DFT results

1. MgO, under an applied pressure of 9 GPa: PBE0@PBE computed smallest direct gap 7.856 eV [measured: MgO (magnesia, Fm-3m) at ambient pressure: band gap 7.8 eV]
2. Zn$_4$Mg$_2$SSe$_5$ in P3m1, #156, -0.8% (0001) biaxial strain: HSE06@PBE computed smallest direct gap 2.456 eV
3. WTiO$_5$ in I4mm, #107: GW (G₀W₀@PBEsol) computed smallest direct gap 2.023 eV
4. LiSb3O8 in P21/c, at 9 GPa: r2SCANh computed smallest direct gap 3.032 eV
5. BiScSb$_2$Se$_2$Te$_4$, nanosheet, ε$_{xx}$ = +3%, other strain components zero, x ∥ shortest lattice vector: DFT-PBE computed smallest direct gap 1.057 eV
6. Zr$_2$PbBaO$_6$ in Pmm2, #25, +3% (100) biaxial strain: DFT-HSE06 computed smallest direct gap 4.857 eV
7. AlInN$_2$ in P$\bar{6}$m2, #187, at the lattice parameters of ScAlN$_2$: r2SCAN0 computed smallest direct gap 3.972 eV [measured: Al0.5In0.5N (alloy, wurtzite, P63mc): optical gap 2.56 eV (film, sputtered on sapphire, degenerate n-type 10^20-10^21 cm-3, Burstein-Moss shifted)]
8. TiZrO$_4$ in C2, #5, at the lattice parameters of ZrSnO$_4$: HSE03 computed smallest direct gap 4.992 eV [measured: unstrained TiZrO4 (alloy, Pbcn): band gap 3.65 eV (diffuse reflectance at room temperature)]
9. ZnCdHfGeO6 in R3, +1.5% biaxial strain in the (0001) plane: DFT-HSE06 computed smallest direct gap 3.871 eV
10. V$_2$NbTaO$_{10}$ in P4, #75, +2.4% strain along the [001] axis, no transverse cell relaxation: DFT-PBE computed smallest direct gap 1.768 eV
11. SnHfTe2Se2 in C2, under uniaxial strain of +1.5% in the [100] direction: GW (G₀W₀@PBE) computed smallest direct gap 1.384 eV
12. Ru$_4$GeSi$_3$ in R3, #146, at the lattice parameters of Co$_4$GeSi$_3$: DFT (LDA) (remark: doubtful: the gap is so narrow that the bands may be crossed or inverted) computed smallest direct gap 0.225 eV